Compound & Symmetry & System & experiment & Method & Remark & Result \\
\hline
Sb2Te3 & R-3m & sheet, 3 layers & - & PBE+D3(BJ) & doubtful: the gap is so narrow that the bands may be inverted & harmonic average of the effective mass of holes over crystal directions 0.272 m0 \\
W$_2$MoSi$_6$ & C222, #21 & (001) surface, 13.2 Å thick film & - & hybrid DFT (HSE06) & - & calculated band-gap energy 0.00 eV \\
Ca2Au2Pb & P4/mbm & Bi substituting for Pb, 1 in 6 & - & MACE-MPA-0 (machine-learned potential) & - & substitutional energy -0.30 eV \\
Th$_2$Sn$_3$Bi$_3$ & R$\bar{3}$m, #166 & $\mathrm{Pb_{Sn}}$ defect, 1/12 substitution & - & DFT (r2SCAN) & - & cell parameter a 6.867 Å; c-axis lattice parameter 16.84 Å; average distance from the dopant site to its 12 nearest neighbors 3.461 Å; relative change in mean atomic volume 0.426 % \\
HfSn$_2$S$_6$ & - & two-dimensional structure & - & HSE06@PBE & - & calculated band-gap energy 2.00 eV \\
YNbB4 & Pmmm & Hf substituting for Nb, 1 in 4 & - & DFT (PBEsol) & - & cell parameter a 3.159 Å; b-axis length 3.543 Å; c-axis lattice parameter 5.532 Å; average distance from the dopant site to its 12 nearest neighbors 2.532 Å; relative change in mean atomic volume 1.192 % \\
CoAg & R$\bar{3}$m, #166 & (10$\bar{1}$0) surface, 3.9 Å thick film & - & DFT (LDA) & - & calculated band-gap energy 0.00 eV \\
hawleyite (CdS) & - & - & CdS (wurtzite, P63mc): static permittivity = 9.12 (one of two listed values) & DFT (PBEsol) & doubtful & static relative permittivity 10.2 \\
Ir$_3$Te$_4$Se$_4$ & P$\bar{1}$, #2 & - & - & DFT (PBE) & - & density of electronic states g(E) within roughly 0.4 eV on either side of the Fermi level 0.341 states/eV per atom \\
ZrSnS2Se2 & - & Cl substituting for Se in a sheet, 12.5% Cl & - & DFT (PBE) & - & work function φ 5.67 eV \\
tetragonal ZnP$_2$ & - & (001) surface, 18.4 Å thick film & - & PET-MAD-S 1.6 (machine-learned potential) & - & surface energy per unit area 0.63 J/m² \\
L12 Ni$_3$Mn & Pm$\bar{3}$m, #221 & (111) surface, 8.1 Å thick film & bulk Ni3Mn (ordered fcc, Pm-3m): band gap = 0 eV (metallic, no gap) & DFT (PBE) & - & calculated band-gap energy 0.00 eV \\
Ti$_2$CSn MAX phase & - & (11$\bar{2}$0) surface, 6.3 Å thick film & - & DFT (r2SCAN) & doubtful: it includes the strain energy of another functional's geometry & surface energy per unit area 2.15 J/m² \\
Pb$_2$SeTe & P4mm, #99 & (110) surface, 12.7 Å thick film & - & DFT (PBEsol) & - & electron affinity 3.94 eV \\
Sc2GaAlN4 & R3m & - & - & DFT (PBE) & - & calculated largest E$_g$ near the Fermi energy 0.735 eV; calculated E$_{gap}$ (HOMO-LUMO) 0.735 eV \\
Fe3N & P6322 & - & ordered moment = 2.2 μB (powder, for Fe, 4.2 K, time-of-flight neutron diffraction) & SCAN & - & density of electronic states g(E) within roughly 0.4 eV on either side of the Fermi level 0.652 states/eV per atom; spin polarization near E$_F$ -43.79 %; highest spin moment of any atom 2.401 μ_B \\